r²SCAN predicts that W-site Zn (8-fold site) in monoclinic W2As3 (space group C2/m) (substitution level 1/12) has a unit-cell parameter a of 13.20 Å, a b lattice parameter of 3.360 Å, a lattice constant c of 9.623 Å, a ⟨d⟩ from the doped site to its 8 NNs of 2.696 Å and a ΔV/V (per-atom volumes) of 0.864 %. HSE predicts that Ni-site Rh in CaF2-type nickel disilicide (substitution level 1/8) has a ΔE_sub of -1.03 eV. r2SCAN+rVV10 predicts that ε-indium monoselenide has a unit-cell parameter a of 4.019 Å and a lattice constant c of 16.84 Å. In experiments on it, a = 4.005, c = 16.64 Å (X-ray diffraction). DD-r2SCANH gives a neutral P-on-N antisite (site 2 of 2) in monoclinic Al6N2P3As (space group Cm) (36-atom simulation cell) a calculated largest energy gap near the Fermi level of 1.768 eV and a calculated E_LUMO − E_HOMO of 1.768 eV.